| crystal | space group | case | theory | remark | result | observed |
|---|---|---|---|---|---|---|
| orthorhombic O₈TaV₃ | Cmmm | - | DFT-PBEsol | doubtful: it includes the strain energy of another functional's geometry | enthalpy of formation -2.65 eV/atom | - |
| rhombohedral CSiTa₂ | R3̄m | - | DFT-PBE | doubtful: it includes the strain energy of another functional's geometry | enthalpy of formation -0.43 eV/atom | - |
| tetragonal CHf₂S₂ | I4/mmm | - | r2SCAN+D3(BJ) | doubtful | density of states N(E) averaged over approximately E_F ± 0.2 eV 0.047 states/eV per atom | - |
| monoclinic ordered SbSBr₀.₂₅I₀.₇₅ | Pm | +1% [001] uniaxial strain, lateral dimensions fixed | PBE+D3 | - | hole effective mass (harmonic mean over directions) 1.016 m₀ | - |
| ZrGeTe4 | Cmc21 | - | SevenNet-l3i5 (machine-learned potential) | - | enthalpy of formation -0.53 eV/atom | - |
| orthorhombic Hg₂SeTe₆Zn₅ | Imm2 | - | DFT (r2SCAN) | - | enthalpy of formation -0.48 eV/atom | - |
| tetragonal AlO₄P | I4̄ | -1% isotropic strain within the (001) plane | r2SCAN+D4 | - | average ε_∞ 2.110; direction-averaged n(0) 1.452; n_e − n_o 0.006 | unstrained AlO4P (P3221): electronic permittivity 2.32 (in the basal plane, optical value quoted from Weber's handbook); unstrained AlO4P (berlinite): refractive index 1.529 (at 589 nm, single tabulated index) |
| cubic Cs₂F₆FeNa | Fm3̄m | - | DFT-PBEsol | - | enthalpy of formation -2.62 eV/atom | - |
| rhombohedral BaMn₂Ni₂O₈ | R3̄ | - | PBE+U | - | volume per atom 12.8 Å3/atom | - |
| monoclinic Cd₅PbS₆ | Cm | - | DFT-PBE | doubtful | hole effective mass (harmonic mean over directions) 1.501 m₀ | - |
| TiAlN2 | Pmmn | - | MACE-MPA-0 (machine-learned potential) | - | lowest optical phonon frequency at Γ (imaginary shown as negative) 144.1 1/cm | - |
| hexagonal CuNi | P6̄m2 | using the PdNi cell parameters | LDA (VWN) | doubtful | magnetic moment per atom 0.04 μ_B/atom | - |
| L21 MnNi₂Sn | - | - | DFT-PBE | - | magnetic moment per atom 1.02 μ_B/atom | saturation moment per atom 1.012 μB (saturation magnetisation) |
| orthorhombic Cl₄CoCr | Cmmm | pressure: 2 GPa | DFT (LDA) | - | density of states N(E) averaged over approximately E_F ± 0.2 eV 0.690 states/eV per atom; spin polarisation in the vicinity of the Fermi level 99.99 %; largest local spin magnetic moment μ_spin 3.005 μB | - |
| orthorhombic ordered Ga₀.₈Al₀.₂P₀.₈As₀.₂ | Imm2 | +0.8% isotropic strain within the (001) plane | DFT-PBEsol | - | distance from Al to its farthest first-shell neighbor 2.434 Å; out-of-plane strain ε_⊥ for the (001) orientation -0.740 % | - |
| orthorhombic LaO₄Ta | Cmc2₁ | - | SevenNet-l3i5 (machine-learned potential) | - | volume per atom 14.1 Å3/atom | volume 13.72 Å³/atom (diffraction) |
| cubic GdLaNi₄ | F4̄3m | - | DFT-PBE | - | calculated energy band gap 0.00 eV | - |
| trigonal LuO₃Y | P3m1 | +1% isotropic strain within the (112̄0) plane | HSE06@PBE | - | calculated energy band gap 5.85 eV | - |
| orthorhombic C₃Nb₂Ta | Immm | using the TaNb₂N₃ cell parameters | DFT (r2SCAN) | - | mean nearest-neighbor separation 2.198 Å; average nearest-neighbor distance at the 6-coordinate C site 2.208 Å | - |
| monoclinic ordered GeS₀.₂₅Se₀.₇₅ | Cm | - | DFT (r2SCAN) | - | calculated energy band gap 1.10 eV | GeS0.25Se0.75 (alloy, Pnma): band gap 1.27 eV (nanostructure, diffuse reflectance) |
| tetragonal CdSb | P4/mmm | - | DFT (r2SCAN) | - | calculated density 6.978 g/cc; mean nearest-neighbor separation 2.935 Å; lattice parameter a 3.051 Å; c-axis lattice parameter 11.97 Å; average nearest-neighbor distance at the 6-coordinate Cd site 3.012 Å | CdSb (Pbca): density 6.66 g/cm³ |
| rhombohedral ordered InTe₀.₅Se₀.₅ | R3m | - | r2SCAN+D3(BJ) | - | enthalpy of formation -0.54 eV/atom | - |
| B2 RuAl | Pm-3m | +0.8% uniaxial strain along [001] | r2SCAN+rVV10 | - | volume per atom 13.3 Å3/atom | unstrained RuAl (Pm-3m): volume 13.39 Å³/atom (diffraction) |
| hexagonal CPb₂Si | P6̄m2 | - | r2SCAN+rVV10 | - | enthalpy of formation 1.69 eV/atom | - |
| trigonal In₂NP | P3m1 | +1.6% [11̄00] uniaxial strain | PBE+D3 | - | density of states N(E) averaged over approximately E_F ± 0.2 eV 0.119 states/eV per atom; energy relative to the unstrained structure 1.222 meV per atom; longitudinal stress in uniaxial tension (+) or compression (−) 1.265 GPa | - |
| rhombohedral ordered Ge₀.₂₅Si₀.₇₅ | R3m | - | HSE06@PBE | - | calculated minimum vertical band gap 1.673 eV | - |
| orthorhombic InMnO₃ | Pnma | - | PET-OMat-S (machine-learned potential) | - | volume per atom 11.4 Å3/atom | - |
| hexagonal ordered W₀.₅Mo₀.₅N | P6̄m2 | +2% isotropic strain within the (0001) plane | rSCAN | - | density of states N(E) averaged over approximately E_F ± 0.2 eV 0.549 states/eV per atom; average Fermi velocity 6.059 10⁵ m/s | - |
| monoclinic FeS₄Ti₂ | C2/m | - | DFT-PBE | - | density of states N(E) averaged over approximately E_F ± 0.2 eV 0.550 states/eV per atom | - |
| trigonal BrCl₂K₃ | P3̄m1 | -1% isotropic strain within the (0001) plane | DFT-PBE | - | hole effective mass (harmonic mean over directions) 1.425 m₀ | - |
| trigonal ordered Mg₀.₅Zn₀.₅O | P3m1 | -2% isotropic strain within the (0001) plane | rigid-ion Morse (force field) | - | volume per atom 11.7 Å3/atom | - |
| trigonal PbSSeZn | P3m1 | using the PbCdSSe cell parameters | LAK | - | calculated energy band gap 1.35 eV | - |